1. PbSnTe2 (space group P4/mmm), -1.5% biaxial strain in the (001) plane: r²SCAN lattice constant c 6.475 Å, crystallographic density D_x 7.376 g cm⁻³, average distance from each atom to its closest neighbor 3.178 Å, minimum distance from Pb to its nearest neighbors 3.178 Å, longest Pb bond length in the first coordination shell 3.237 Å, strain along the (001) plane normal 0.071 %
2. ZrP2O6H2 (space group P-3m1), +1.6% biaxial strain in the (0001) plane: HSE06+D3 (remark: doubtful: two programs disagree under rev-vdW-DF2) lattice constant c 5.381 Å [experiment: unstrained ZrP2O6H2 (P-3m1): a = 5.418, c = 5.579 Å (diffraction)]
3. tetragonal TaAs (space group I4₁md), -2% [100] uniaxial strain: r²SCAN lattice constant c 11.80 Å, crystallographic density D_x 12.32 g cm⁻³, average distance from each atom to its closest neighbor 2.605 Å, minimum distance from As to its nearest neighbors 2.601 Å, longest As bond length in the first coordination shell 2.614 Å, average Poisson strain 0.684 % [experiment: unstrained TaAs (I41md): a = 3.436, c = 11.644 Å]
4. tetragonal Fe₂YGe₂ (space group I4/mmm): GGA-PBEsol (remark: doubtful) lattice constant c 9.918 Å [experiment: a = 3.968, c = 10.463 Å (ThCr2Si2-type tetragonal, X-ray powder diffraction refinement)]
5. tetragonal In₆AuCuPd₈ (space group I4/mmm), -0.5% [100] uniaxial strain: r²SCAN lattice constant c 25.28 Å, crystallographic density D_x 11.11 g cm⁻³, average distance from each atom to its closest neighbor 2.782 Å, minimum distance from Au to its nearest neighbors 2.751 Å, longest Au bond length in the first coordination shell 3.263 Å, average Poisson strain 0.197 %
6. rhombohedral IrLa₂ (space group R3̄m): GGA-PBEsol (remark: doubtful) lattice constant c 16.80 Å
7. tetragonal InAu₃Ni (space group I4mm), +2% isotropic strain within the (100) plane: r²SCAN lattice constant c 17.60 Å, crystallographic density D_x 14.96 g cm⁻³, average distance from each atom to its closest neighbor 2.758 Å, minimum distance from Au to its nearest neighbors 2.636 Å, longest Au bond length in the first coordination shell 3.362 Å, strain along the (100) plane normal -3.522 %
8. AgBC4PN3 (space group R3m), -2.4% uniaxial strain along [11-20]: HSE lattice constant c 10.91 Å, crystallographic density D_x 1.917 g cm⁻³, average distance from each atom to its closest neighbor 1.379 Å, minimum distance from N to its nearest neighbors 1.151 Å, longest N bond length in the first coordination shell 1.151 Å, average Poisson strain 0.950 %